Calculated properties

rVV10 predicts that a two-dimensional (2D) nanosheet of monoclinic RhPoBr (C2/m, #12) (3-layer-thick film) has a cleavage energy of 0.49 J/m2.

LDA predicts that alpha-Zn3P2 (P42/nmc) (remark: doubtful: it includes the strain energy of another functional's geometry) has an energy of formation of -0.09 eV/atom. In the lab, it shows a formation enthalpy of -160 kJ/mol, or -0.33 eV/atom (298 K, thermochemical tables).

PBEsol gives hexagonal SrZn2 (P6/mmm, #191) a volume of 24.1 Å³/atom. Measurements on SrZn2 (Imma) find a volume of 24.28 Å³/atom (diffraction).

r2SCAN-L predicts that tungsten incorporated on the titanium sublattice (W_{Ti}) (12-fold site) in trigonal Ti6MnP2 (P31m, #157) (substituted fraction x = 1/18) has a density of states within about 0.4 eV of the Fermi level of 0.959 states/eV per atom.

BLYP+D3 gives a (100)-oriented tetragonal BaSr3Sb2O surface (I4mm, #107) (t_film = 9.9 Å) an ionization energy of 1.59 eV.

r2SCAN+SOC predicts that a (10-11)-oriented hexagonal HfCu2 surface (P6/mmm, #191) (t_film = 6.7 Å) has a density of states within about 0.2 eV of the Fermi level of 0.724 states/eV per atom.

r2SCAN predicts that tin incorporated on the titanium sublattice (Sn_{Ti}) in Ni3Sn-type Ti3In (substituted fraction x = 1/18) has a substitution energy of 0.03 eV.

vdW-DF-cx gives a (10-10) film of Sr2Ag6Sn (about 10 Å thick (on the ordered crystal's own axes), with Au for the outermost Ag) a work function of 2.68 eV.

PBEsol+DMFT gives a (101) film of Ti3RuZn2 (about 9 Å thick ({310} on the underlying cubic axes), with Zr for the outermost Ti) a largest lasting moment of a d shell in the paramagnet of 0.566 μB, a largest instantaneous moment of a d shell of 1.824 μB and a mass enhancement of the quasiparticles of 1.311.

rVV10 predicts that In substituting for Sn (site 1 of 3) in Sn5Te6 (C2/m) (1 in 15) has a lattice constant a of 7.688 Å, a lattice constant b of 4.445 Å, a lattice constant c of 21.87 Å, a mean distance from the doped site to its 6 nearest neighbours of 3.103 Å and a change in volume per atom of -0.092 %.

r2SCAN gives tetragonal La2FeIr4Ge3 (P-4m2, #115) (remark: not the ground state) a lattice constant a of 4.231 Å and a lattice constant c of 10.33 Å.

N12 predicts that tetragonal ZrGeO4 (I41/a, #88) has a theoretical widest gap near the Fermi level of 4.146 eV and a theoretical gap between filled and empty levels of 4.146 eV.

LDA predicts that a neutral molybdenum antisite on the selenium site (Mo_{Se}) (site 2 of 3) in trigonal Mo2Se3Te (P3m1, #156) (24 atoms per supercell, pure elements as reference) (remark: doubtful: it includes the strain energy of another functional's geometry) has a defect formation energy of 4.99 eV.

r2SCAN gives delafossite CuAlO2 (R-3m, #166) a lattice constant a of 11.38 Å and a lattice constant c of 16.94 Å. When it is measured, a = 2.864, c = 16.95 Å (rhombohedral).

MACE-MPA-0 (machine-learned potential) predicts that a (11-20)-oriented rhombohedral PtAg3 surface (R-3m, #166) (t_film = 7.0 Å) has a surface energy of 1.09 J/m2.

r2SCAN gives a (001)-oriented tetragonal Ta2AlO6 surface (P42/mnm, #136) (t_film = 4.5 Å) a mean distance to the nearest neighbour of 1.877 Å, a distance between the film's outermost nuclei of 2.917 Å and a shortest distance between two atoms of 1.858 Å.

r2SCAN gives manganese incorporated on the molybdenum sublattice (Mn_{Mo}) in cubic ZrMoZn4 (F-43m, #216) (substituted fraction x = 1/4) (remark: doubtful) a net spin moment of the cell of 3.869 μB.

HSE06 predicts that a (10-10) surface slab of CsVMo2O8 (thickness ≈ 15 Å, W substituted for the outermost Mo) has an electron affinity of 3.86 eV.

r2SCAN predicts that oxygen incorporated on the fluorine sublattice (O_{F}) in trigonal NaInTiF6 (P312, #149) (substituted fraction x = 1/18) has a theoretical gap between filled and empty levels of 0.950 eV.

HSE06 predicts that a neutral aluminum antisite on the tantalum site (Al_{Ta}) in hexagonal TaIrAl (P-62m, #189) (calculated in a cell of 27 atoms) has a density of states within about 0.4 eV of the Fermi level of 0.306 states/eV per atom.

LDA+SOC gives the (11-20) surface of La2PAs (R-3m) (8.5 Å film) an ionization energy of 3.67 eV.

PBEsol predicts that gallium incorporated on the cobalt sublattice (Ga_{Co}) in cubic Mn2CoGe (F-43m, #216) (substituted fraction x = 1/8) (remark: doubtful) has a substitution energy of 1.76 eV.

r2SCAN+rVV10 gives trigonal NbSn4S6Se4 (P3m1, #156) a density of states within about 0.4 eV of the Fermi level of 0.167 states/eV per atom.

r2SCAN gives a (11-20)-oriented monoclinic In4AlP4Sb surface (Cm, #8) (t_film = 6.3 Å) a surface energy of 0.64 J/m2.

HISS gives a neutral H interstitial in BaPt3Cu2 (P6/mmm) (36-atom cell) a density of states within about 0.4 eV of the Fermi level of 0.198 states/eV per atom.

LDA predicts that Pd3Ge (I4/mcm) has a density of states within about 0.4 eV of the Fermi level of 0.350 states/eV per atom.

SOGGA predicts that trigonal CaPb2Te3 (P-3m1, #164) has an energy of formation of -0.74 eV/atom.

DD-RSH-CAM gives monoclinic In5GaP6 (P2, #3) a theoretical widest gap near the Fermi level of 1.508 eV and a theoretical gap between filled and empty levels of 1.508 eV.

r2SCAN predicts that Li substituting for Ca in Ca2RuZn3 (R-3m) (1 in 8) has a density of states within about 0.4 eV of the Fermi level of 0.413 states/eV per atom.

PBEsol gives a (11-20)-oriented rhombohedral KUF6 surface (R-3, #148) (t_film = 11.5 Å) a surface energy of 0.04 J/m2.

mBEEF predicts that cadmium incorporated on the magnesium sublattice (Cd_{Mg}) (site 1 of 2) in tetragonal Mg3HfAu4 (P4/mmm, #123) (substituted fraction x = 1/12) has a density of states within about 0.4 eV of the Fermi level of 0.436 states/eV per atom.

HSEsol predicts that a (001) surface slab of LaRuSn (approximately 10 Å thick, indexed in the ordered unit cell, with Y on the outermost La sites) has a work function of 3.33 eV.